Calculated properties

Formula; Space group; System; Method; Remark; Result; experiment
NiAgTe; P4/nmm; -; GGA-PBEsol; -; "density of states within about 0.2 eV of the Fermi level 0.530 states/eV per atom; shear modulus (Hill average) 20.92 GPa; Young's modulus (Hill average) 58.57 GPa; elastic constant C11 139.4 GPa; elastic constant C12 71.46 GPa; elastic constant C13 73.31 GPa"; -
Na4AuBr2Cl; P2/m; -; SevenNet-l3i5 (machine-learned potential); -; formation energy -1.31 eV/atom; -
intermetallic TaRh2Zn; I4/mmm; -; HSE; doubtful: it includes the strain energy of another functional's geometry; formation energy -0.79 eV/atom; -
ScZn2SbO6; R3; -; MVS; -; hole mass (harmonic mean over directions) 3.106 m_e; -
MgSc2Al; Fm-3m; -; PET-OMAD-S (machine-learned potential); -; bulk modulus 61 GPa; -
CdPbAs2; P-4m2; -; DFT-LDA; doubtful: it includes the strain energy of another functional's geometry; formation energy 0.09 eV/atom; -
intermetallic TaNi; P2_1/m; -; PET-OMat-S (machine-learned potential); -; bulk modulus 201 GPa; -
zirconium nickel silicide ZrNi2Si2; I4/mmm; -1.2% biaxial strain in the (001) plane; r²SCAN; -; "lattice constant a 3.705 Å; lattice constant c 9.759 Å; density 6.562 g/cm³; mean distance to the nearest neighbour 2.373 Å; shortest distance from Zr to its first shell of neighbours 2.867 Å; longest distance from Zr to its first shell of neighbours 3.063 Å"; unstrained ZrNi2Si2 (I4/mmm): a = 3.75, c = 9.68 Å (diffraction)
InGa4P3Sb2; R3m; on the lattice of InGa4As3Sb2; GGA-PBEsol; -; lowest optical phonon at the zone centre (negative if imaginary) 38.30 cm⁻¹; -
aluminum indium gallium nitride Al2In3Ga3N8; P3m1; -; DSH; -; calculated band gap 1.67 eV; -
Nb4AuSiC2; P-6m2; -; PET-MAD-S 1.6 (machine-learned potential); -; "shear modulus (Hill average) 73.70 GPa; Young's modulus (Hill average) 196.2 GPa; elastic constant C11 270.7 GPa; elastic constant C12 111.1 GPa; elastic constant C13 180.1 GPa; elastic constant C33 286.9 GPa"; -
PbVO2H; P4/mmm; on the lattice of BaVO2H; SevenNet-l3i5 (machine-learned potential); -; lowest optical phonon at the zone centre (negative if imaginary) -476.3 cm⁻¹; -